First-principles data

Calculations on Gd$_3$CuO$_6$ (No. 38) with r2SCAN+U, with HSE06's ε∞ yield a static k value of 14.6.
Calculations on stannite-type CuZn$_2$GaS$_4$ with r2SCAN yield a static k value of 9.0.
With HSE06, we obtain for Zn2HfO4 (C2/m) a static k value of 14.5.
Calculations on InVO$_4$-I with HSE06 yield a static k value of 9.7.
With r2SCANh, we obtain for NaTlS$_2$ (No. 166) a static k value of 20.4.
In the lab, SiO2 (amorphous) shows a static permittivity of 3.9 (298 K). Calculations on moganite (SiO2) (C2/c) with r2SCAN yield a static k value of 4.4.
Experiment gives MgGeO3 (Pbca) a static permittivity of 6.8 (polycrystal, microwave dielectric measurement). With HSE06, we obtain for orthopyroxene MgGeO$_3$ a static k value of 7.7.
Calculations on Sr$_3$Ta$_2$O$_8$ (No. 88) with r2SCAN yield a static k value of 16.4.
With r2SCAN+U, with HSE06's ε∞, we obtain for Sr$_4$V$_4$O$_{11}$ (No. 6) a static k value of 32.6.
With r2SCAN, we obtain for Ba$_4$Zr$_3$O$_{10}$ (No. 139) a static k value of 40.8.
Calculations on TiTaSbO$_6$ (No. 2) with r2SCANh yield a static k value of 40.0.
In the lab, NiO (Fm-3m) shows a static permittivity of 11.9 (single crystal, 298 K, dielectric measurement). Calculations on NiO (No. 225) with r2SCAN+U, with HSE06's ε∞ yield a static k value of 11.8.
Calculations on CaThN2 (R-3m) with r2SCANh yield a static k value of 42.2.
With r2SCANh, we obtain for NaGaTeO$_5$ (No. 15) a static k value of 9.4.
With r2SCAN, we obtain for Ba$_3$In$_2$O$_6$ (No. 139) a static k value of 22.2.
With HSEsol, we obtain for ZnBeO$_2$ (No. 122) a static k value of 8.0.